ZB indium(III) phosphide / r2SCAN+rVV10 / magnetic moment 0.00 μB/atom
K₃RbBr₄ (space group Pm-3m, #221) / r2SCAN+rVV10 / volume 36.4 Å³/atom
HS₂O₃Cl₃ (space group P1, #1) / r2SCAN+D4 / magnetic moment 0.00 μB/atom
InNa₂SbS₄ (space group C2, #5) / r2SCAN / formation energy -0.89 eV/atom
SnPb₂S₄ (space group Pbam, #55) / HSE06 / theoretical band gap 1.61 eV
AgPaB₂O₆ (space group R-3, #148) / r2SCAN / formation energy -2.62 eV/atom
VNbGdN₄ (space group Cmc2₁, #36) / r2SCAN / magnetic moment 0.00 μB/atom
V₈SrO₂₀ (space group P2, #3) / r2SCAN+U / volume 13.7 Å³/atom
gamma-manganese monosulfide / r2SCAN / density 3.38 g/cm³ / energy above competing phases -96 meV/atom / cohesive energy 4.21 eV/atom [experiment: density 3.248 g/cm³ (wurtzite); MnS (Fm-3m): cohesive energy 4.03 eV per atom]
LuCsO₂ (space group R-3m, #166) / r2SCAN / volume 17.8 Å³/atom
RbCr2F6 (space group C2/m) / r2SCAN+U / volume 15.5 Å³/atom
AgLuOSe (space group Pmmn, #59) / r2SCAN+D4 / volume 19.5 Å³/atom
VPdRb₂Br₆ (space group P4/mmm, #123) / r2SCAN / largest atomic moment 2.44 μB / magnetisation 0.00 T / size of the spin polarisation at Fermi level 0.0 % / lead of parallel spins over the best other order -16 meV per magnetic atom
MnTmGe (space group Pnma, #62) / r2SCAN / volume 19.1 Å³/atom [experiment: volume 18.95 Å³/atom (diffraction)]
VReCl6 (space group P-31m) / HSE06 / formation energy -1.24 eV/atom
BaCsI₃ (space group R-3, #148) / PBE / magnetic moment 0.00 μB/atom
MnLuCsSe₃ (space group Cmcm, #63) / r2SCAN+rVV10 / largest atomic moment 4.11 μB / magnetisation 0.00 T / lead of parallel spins over the best other order -80 meV per magnetic atom
triclinic thallium antimony disulfide / r2SCAN / formation energy -0.40 eV/atom
Fe₂K₃F₇ (space group I4/mmm, #139) / r2SCAN+U fit to orders / magnon bandwidth by the fit to orders 17 meV / Curie-Weiss temperature by the fit to orders -139 K / magnon speed by the fit to orders 6.8 km/s / mean-field Néel temperature by the fit to orders 133 K
ZnTe (space group P6422) / PBE / formation energy -0.32 eV/atom [experiment: ZnTe (zincblende (B3), F-43m): formation enthalpy -120 kJ/mol (298 K)]
chromium monoxide (space group C2, #5) / r2SCAN+U / density 5.19 g/cm³ / energy above competing phases 231 meV/atom
Cu₂Y (space group Imma, #74) / PBE / density 6.62 g/cm³ / energy above competing phases -38 meV/atom / cohesive energy 4.02 eV/atom / states at Fermi level 0.62 per eV per atom
W₂Ti₃C₃N₂ (space group I4/mmm, #139) / r2SCAN / density 9.58 g/cm³ / energy above competing phases 170 meV/atom / cohesive energy 7.14 eV/atom / states at Fermi level 0.43 per eV per atom
Zn₄MgBaP₄ (space group P-3m1, #164) / r2SCAN / volume 19.6 Å³/atom